DFT results

In experiments on CuInO2 (R-3m), the highest zone-centre phonon is 678 cm⁻¹ (3-layer polytype, powder, Raman). At the vdW-DF-cx level, delafossite CuInO2 in R-3m (remark: without LO-TO splitting) shows a highest Γ-point phonon frequency of 650 cm^-1.